Computed values

C54 NbSi2 by r2SCAN -> volume 15 Å³ per atom; vs experimental value: NbSi2 (P6222): volume = 14.60 Å³/atom (diffraction)